DFT results

* Hf2FeLiO6 in R3, no. 146: HSE (remark: doubtful: two programs disagree under PBEsol) c-axis length 13.96 Å
* 1T-PtS2 in P-3m1, no. 164, Sb dopant on a S site (SbS), sublattice concentration 1/18: r²SCAN+D3(BJ) (remark: doubtful: the k-mesh, or the interpolation on it, may be too coarse) c-axis length 5.033 Å, lattice volume change on a per-atom basis -0.883 %
* YbOBr in P4/nmm, no. 129, Cl dopant on a Br site (ClBr), sublattice concentration 1/8: r²SCAN+D3(BJ) (remark: doubtful) c-axis length 8.335 Å
* gray As in R-3m, under +2.4% of biaxial strain in the (0001) plane: rev-vdW-DF2 (remark: doubtful) c-axis length 10.16 Å; vs experimental value: unstrained As (α-As (hR2-As type), R-3m): a = 3.762, c = 10.542 Å (298 K)
* tetragonal perovskite TiBaO3, Rb dopant on a Ba site (RbBa), sublattice concentration 1/8: r²SCAN (remark: doubtful: two programs disagree under PBEsol) c-axis length 4.164 Å
* HfCaLi2F8 in I-4, no. 82, Pb dopant on a Li site (PbLi) (site 2 of 2), sublattice concentration 1/4: HSE c-axis length 10.32 Å, ⟨d_NN⟩ (dopant site, 4-fold coordination) 2.482 Å, lattice volume change on a per-atom basis 13.98 %
* brannerite-type ZnV2O6 in C2/m: r²SCAN (remark: doubtful) c-axis length 6.574 Å; vs experimental value: a = 9.245, b = 3.528, c = 6.573 Å (powder XRD, on the paper's own axes)
* 1T-SiTe2, Cd dopant on a Si site (CdSi), sublattice concentration 1/9: r²SCAN+rVV10 (remark: doubtful) c-axis length 6.819 Å
* Nb2SrBa3O9 in P-3m1, no. 164, As dopant on an O site (AsO) (6-fold site), sublattice concentration 1/18: r²SCAN c-axis length 7.545 Å, ⟨d_NN⟩ (dopant site, 2-fold coordination) 2.633 Å, lattice volume change on a per-atom basis 4.038 %
* PbTl2OsO6 in R-3, Zr substituting for Tl, 1 in 6: GGA-PBEsol c-axis length 14.38 Å, ⟨d_NN⟩ (dopant site, 6-fold coordination) 2.125 Å
* NiSi in Pmmn, Al substituting for Ni, 1 in 16: r²SCAN c-axis length 4.697 Å, ⟨d_NN⟩ (dopant site, 6-fold coordination) 2.510 Å, lattice volume change on a per-atom basis 1.888 %
* laitakarite (Bi4Se3), In dopant on a Bi site (InBi) (6-fold site), sublattice concentration 1/16: r²SCAN+D3(BJ) (remark: doubtful) c-axis length 40.76 Å
* SnHf2Pb3O9 in P3m1, no. 156, P dopant on an O site (PO) (site 2 of 3), sublattice concentration 1/18: r²SCAN c-axis length 7.269 Å, ⟨d_NN⟩ (dopant site, 2-fold coordination) 2.598 Å, lattice volume change on a per-atom basis 2.951 %
* Pt4SSe7 in P3m1, no. 156, I dopant on a Se site (ISe) (site 1 of 7), sublattice concentration 1/21: r²SCAN+D3(BJ) (remark: doubtful) c-axis length 21.11 Å
* chalcopyrite AgGaS2 in I-42d: r²SCAN (remark: doubtful: two programs disagree under PBEsol) c-axis length 10.39 Å; vs experimental value: a = 5.763, c = 10.313 Å (single crystal, 298 K, X-ray diffraction)
* Au3FrSe2 in P-3m1, no. 164, Mg dopant on an Au site (MgAu), sublattice concentration 1/18: r²SCAN (remark: doubtful: the k-mesh, or the interpolation on it, may be too coarse) c-axis length 5.482 Å, ⟨d_NN⟩ (dopant site, 2-fold coordination) 2.531 Å, lattice volume change on a per-atom basis -0.357 %
* Cu4Rh in I4/m, no. 87: r²SCAN c-axis length 3.683 Å
* stannite-type HgCu2GeS4, Si dopant on a Cu site (SiCu), dopant: Si, 25%: r²SCAN c-axis length 11.89 Å, ⟨d_NN⟩ (dopant site, 4-fold coordination) 2.150 Å, lattice volume change on a per-atom basis 5.318 %
* Nb3Te4 in P63/m, no. 176, Pb dopant on a Nb site (PbNb), sublattice concentration 1/12: r²SCAN c-axis length 3.770 Å, ⟨d_NN⟩ (dopant site, 8-fold coordination) 3.185 Å, lattice volume change on a per-atom basis 5.848 %
* 2H-NbSe2 in P63/mmc, Fe substituting for Nb, 1 in 8: r²SCAN+rVV10 c-axis length 12.93 Å, ⟨d_NN⟩ (dopant site, 6-fold coordination) 2.492 Å
* CdAs2 in I4122, no. 98, Co dopant on an As site (CoAs), sublattice concentration 1/16: r²SCAN c-axis length 4.733 Å, ⟨d_NN⟩ (dopant site, 4-fold coordination) 2.448 Å, lattice volume change on a per-atom basis -1.272 %
* Cu2BaGeSe4 in P3121, no. 152, Pb dopant on a Cu site (PbCu), sublattice concentration 1/6: r²SCAN c-axis length 16.61 Å, ⟨d_NN⟩ (dopant site, 4-fold coordination) 2.968 Å, lattice volume change on a per-atom basis 4.771 %
* MoSi2-type Au2Al in I4/mmm, Cu substituting for Al, 1 in 9: r²SCAN (remark: doubtful) c-axis length 9.040 Å
* D019 Mn3Ge: r²SCAN c-axis length 4.383 Å, mass density 6.986 g/cm³, Mn–neighbour distance averaged over the 12 closest atoms 2.714 Å; vs experimental value: a = 5.36, c = 4.32 Å (hexagonal DO19)
* Ca4GeP in P4/mmm, no. 123, Cd dopant on a Ca site (CdCa), sublattice concentration 1/16: r²SCAN c-axis length 6.966 Å, ⟨d_NN⟩ (dopant site, 4-fold coordination) 3.014 Å, lattice volume change on a per-atom basis -0.530 %
* Sn5S6Se4 in Cm, no. 8, In dopant on a Sn site (InSn) (next to 6 S), sublattice concentration 1/10: r²SCAN+D3(BJ) (remark: doubtful) c-axis length 14.32 Å
* delafossite CuFeO2 in R-3m, Zn substituting for Cu, 25% Zn: r²SCAN (remark: doubtful: two programs disagree under PBEsol) c-axis length 17.32 Å, lattice volume change on a per-atom basis 0.704 %
* Pb2SSe in Pm, no. 6, Te dopant on a S site (TeS) (site 1 of 3), sublattice concentration 1/12: r²SCAN c-axis length 9.639 Å, ⟨d_NN⟩ (dopant site, 6-fold coordination) 3.186 Å
* scheelite-type MoBaO4 in I41/a, no. 88, Pb dopant on a Mo site (PbMo), sublattice concentration 1/4: r²SCAN c-axis length 12.69 Å, ⟨d_NN⟩ (dopant site, 4-fold coordination) 2.101 Å, lattice volume change on a per-atom basis 3.304 %
* MgCN2 in R-3m, Te substituting for Mg, 1 in 8: HSE c-axis length 14.17 Å, ⟨d_NN⟩ (dopant site, 6-fold coordination) 2.518 Å, lattice volume change on a per-atom basis 7.122 %
* Bi9La2Sr in P4/mmm, no. 123, Mg dopant on a Bi site (MgBi) (site 2 of 4), sublattice concentration 1/18: r²SCAN c-axis length 15.44 Å, ⟨d_NN⟩ (dopant site, 12-fold coordination) 3.528 Å, lattice volume change on a per-atom basis -0.816 %
* CuCsF3 in I4/mcm, no. 140: r²SCAN c-axis length 7.842 Å, mass density 5.125 g/cm³, mean nearest-neighbour distance 2.105 Å, Cs–neighbour distance averaged over the 12 closest atoms 3.110 Å